First-principles data

When the CoNi2Al2(010) surface (Imm2) (5.3 Å thin film) is calculated with EAM (force field), the surface energy σ is 2.4 J/m².
When PtNiAg2Al6 (Cm) is calculated with SevenNet-0 (machine-learned potential), the bulk elastic modulus is 112 GPa.
We ran r²SCAN on Ge substituting for P in Ca2Sc2CP2 (P-6m2) (25% Ge) and found that its near-Fermi-level density of states (DOS, window half-width ≈ 0.4 eV) is 0.202 states/eV per atom.
In the lab, Fe2O3 (R-3c) shows a saturation moment per atom of 0.002 μB (α (hematite), in a saturating field, along perpendicular to [111], weak ferromagnetic moment of canted antiferromagnet). We ran r²SCAN+rVV10 on iron(III) oxide (R-3c) and found that its magnetic moment is 1.6 Bohr magnetons per atom.
We ran PBE+D3 on the CdIn2(001) surface (C2/m) (22.8 Å thin film) and found that its near-Fermi-level density of states (DOS, window half-width ≈ 0.2 eV) is 0.438 states/eV per atom.
We ran DFT-LDA on a nanosheet of W2S3Se (Cm) (1 layer thick) and found that its CBM depth below vacuum is 3.9 eV.
When Nb substituting for Ta in TaWS3Se (P3m1) (25% Nb) is calculated with DFT-LDA, the near-Fermi-level density of states (DOS, window half-width ≈ 0.4 eV) is 0.356 states/eV per atom.
When O substituting for N (site 4 of 6) in ScInN2 (P3m1) (1 in 18) is calculated with HSE (remark: doubtful: the moment doesn't fit the electron count, so bands are partly filled on this k-mesh), the calculated largest Eg near the Fermi energy is 2.144 eV, the calculated electronic gap between occupied and empty levels is 0.000 eV, the total magnetization of the cell is 0.778 Bohr magnetons and the maximum local spin moment is 0.059 Bohr magnetons.
When Mg(Ge) in SiGe (R-3m) (substitution level 1/14) is calculated with GGA-PBEsol, the calculated electronic gap between occupied and empty levels is 0.000 eV.
When the NiAs-type vanadium phosphide(10-10) surface (10.9 Å thin film) is calculated with MS2, the work function Φ is 4.8 eV.
When the (010) surface of GaAl2AsSb2 (Imm2) (12.7 Å film) is calculated with GGA-PBE, the calculated bandgap is 0.5 eV.
In experiments on ZrO2 (tetragonal, P42/nmc), the mean surface energy is 0.9 J/m² (powder, nanostructure, surface enthalpy, nanocrystalline, area from XRD crystallite size, oxide melt solution calorimetry). When the t-zirconium dioxide(100) surface (5.4 Å thin film) is calculated with GGA-PBE, the surface energy σ is 1.7 J/m².
When Hf3ZrTi2C3N3 (P31m) is calculated with GGA-PBEsol, the E_f is -1.3 eV per atom.
We ran HSE on the (100) surface of YAl4N5 (C2/m) (13.0 Å film) and found that its ionization potential (IP) is 6.0 eV.
When neutral Cr(i) in ThCr2Si2 (I4/mmm) (calculated in a cell of 25 atoms) is calculated with r²SCAN (remark: doubtful), the near-Fermi-level density of states (DOS, window half-width ≈ 0.4 eV) is 0.514 states/eV per atom, the DOS spin polarization near EF is -2.66 %, the total magnetization of the cell is 0.586 Bohr magnetons and the maximum local spin moment is 2.678 Bohr magnetons.
We ran r²SCAN on neutral Cr(Te) (site 2 of 4) in a sheet of VCr2SeSTe4 (calculated in a cell of 27 atoms) (remark: not the ground state; doubtful) and found that its work function Φ is 4.9 eV.
When neutral Vac(Bi) (3-fold site) in LaBi2FeO6 (R3) (calculated in a cell of 30 atoms) is calculated with WC, the total magnetization of the cell is 10 Bohr magnetons and the maximum local spin moment is 3.944 Bohr magnetons.
Measurements on undoped SiC (3C, zincblende, F-43m) find a band gap of 2.4 eV (298 K). When Al(Si) in zinc-blende silicon carbide (substitution level 1/27) is calculated with HSE, the calculated largest Eg near the Fermi energy is 2.076 eV and the calculated electronic gap between occupied and empty levels is 0.000 eV.
We ran r²SCAN on ZrTiP2Cl2 (Pmm2) and found that its calculated bandgap is 0.0 eV.
When neutral Vac(Te) in Ti5Te4 (I4/m) (Te-rich limit, 27-atom supercell) is calculated with GGA-PBE, the ΔEf is 3.6 eV.
We ran GGA-PBEsol on neutral Vac(Cd) (site 3 of 6) in Cd6S5Te (P3m1) (calculated in a cell of 36 atoms) and found that its mean radial shift ⟨Δr⟩ of the defect's first neighbours (negative if inward) is -0.068 Å and its displacement d_max of the most displaced host atom is 0.171 Å.
We ran vdW-DF-C09 on Sn2GeSi (Cm) and found that its mixing enthalpy with respect to R3m Ge3Si and R3m Sn3Si is 6.022 meV/atom.
When Li substituting for C in a sheet of C (1.39% Li) is calculated with r²SCAN+rVV10 (remark: doubtful), the work function Φ is 3.8 eV.
When the silicon dioxide(100) surface (P21) (13.1 Å thin film) is calculated with GGA-PBEsol, the average nearest-neighbour interatomic distance is 1.590 Å, the film thickness t from the outermost nuclear positions is 11.82 Å and the shortest interatomic distance is 1.537 Å.
In the lab, In2S3 (R-3c) shows a = 6.561, c = 17.57 Å (diffraction). In the lab, In2S3 (β, I41/amd) shows a density of 4.61 g/cm³. We ran GGA-PBE on corundum-type indium(III) sulfide and found that its a is 6.666 Å, its unit cell dimension c is 17.89 Å, its volumetric mass density is 4.715 g cm⁻³, its average nearest-neighbour interatomic distance is 2.594 Å and its shortest interatomic distance is 2.594 Å.
When YLuSe2F2 (R-3m) is calculated with GGA-PBE, the bulk elastic modulus is 68 GPa.
When neutral Vac(Al) (site 1 of 5) in InAl5P6 (P3m1) (calculated in a cell of 48 atoms) is calculated with r²SCAN, the mean radial shift ⟨Δr⟩ of the defect's first neighbours (negative if inward) is 0.041 Å and the displacement d_max of the most displaced host atom is 0.347 Å.
We ran rigid-ion Morse (force field) on SnSiO4 (Pc) (remark: doubtful: it relaxed to a cell whose proportions differ from the given one's by over 8%) and found that its highest zone-center phonon frequency of the computed cell is 1027 cm⁻¹.
When the HfPtSi(001) surface (Pnma) (11.3 Å thin film) is calculated with r²SCAN (remark: doubtful: it includes the strain energy of another functional's geometry), the surface energy σ is 2.5 J/m².
When the (110) surface of rock-salt LuS (Fm-3m) (7.5 Å film) is calculated with GGA-PBEsol, the surface energy σ is 1.2 J/m².
When the PdNiSi2(110) surface (Pmm2) (6.8 Å thin film) is calculated with r²SCAN, the near-Fermi-level density of states (DOS, window half-width ≈ 0.2 eV) is 0.308 states/eV per atom.
When Hf3ZrSi4S4 (I4mm) is calculated with r²SCAN (remark: doubtful: it includes the strain energy of another functional's geometry), the mixing enthalpy with respect to P4/nmm ZrSiS and P4/nmm HfSiS is 0.467 meV/atom.